Calculated properties

Q: What does DFT-PBEsol give for Fe4CoO5 (space group I4/mmm)?
A: The lattice constant a is 2.992 Å, the lattice constant c is 21.22 Å, the density is 6.335 g/cm³, the mean distance to the nearest neighbour is 2.093 Å, the shortest distance from O to its first shell of neighbours is 2.043 Å and the longest distance from O to its first shell of neighbours is 2.196 Å.

Task: estimate the DFT-r2SCAN result for Al3InN4 (space group Cm).
Answer: lattice constant a 11.77 Å, lattice constant b 3.202 Å, lattice constant c 5.574 Å, density 4.501 g/cm³, mean distance to the nearest neighbour 1.917 Å and β of the conventional cell 117.8 °

Measurements on unstrained AuCu (P4/mmm) find a = 2.8, c = 3.67 Å (X-ray diffraction).
Q: What does DFT-PBE give for AuCu I ((001) biaxial strain, ε = -1%) (remark: doubtful: the k-mesh, or the interpolation on it, may be too coarse)?
A: The lattice constant a is 2.871 Å, the lattice constant c is 3.625 Å, the longest distance from Cu to its first shell of neighbours is 2.871 Å and the strain normal to the (001) plane is 1.658 %.

Q: What does DFT-r2SCAN give for Ti2ZrCN2 (space group I4/mmm)?
A: The lattice constant a is 3.149 Å, the lattice constant c is 13.06 Å, the density is 5.821 g/cm³, the mean distance to the nearest neighbour is 2.118 Å, the shortest distance from Zr to its first shell of neighbours is 2.227 Å and the longest distance from Zr to its first shell of neighbours is 2.253 Å.